Calculated properties

Calculations on GeSe (P63/mmc) with vdW-DF-cx yield a V/N of 23.4 Å³/atom. Experimentally, GeSe (Pnma) has a volume of 22.57 Å³/atom (diffraction).
Calculations on Ge2Si3C3Sn2 (R3m) (biaxially strained by +2% in the (0001) plane) with BLYP yield a theoretical energy gap of 0.00 eV.
Calculations on NiAl5 (C2/m) with r2SCAN yield a V/N of 14.5 Å³/atom.
With r2SCAN+rVV10, we obtain for GeBiSb3Te7 (P3m1) (biaxially strained by +0.75% in the (0001) plane) a V/N of 32.4 Å³/atom.
Calculations on orthorhombic Sr2Si with LDA yield a theoretical smallest valence-to-conduction band gap at the same k-point of 0.275 eV.
Calculations on ordered Sn1.5Si0.5C (P3m1) (same cell size and shape as Ge3SiC2) with LDA (remark: doubtful) yield a DOS near EF (about ±0.2 eV) of 0.266 states/eV per atom.
With SevenNet-0 (machine-learned potential), we obtain for VCr2As2I2 (C2/m) (biaxially strained by +1% in the (001) plane) a V/N of 23.5 Å³/atom.
Calculations on SnSi5 (P3m1) with LDA yield a theoretical energy gap of 0.00 eV.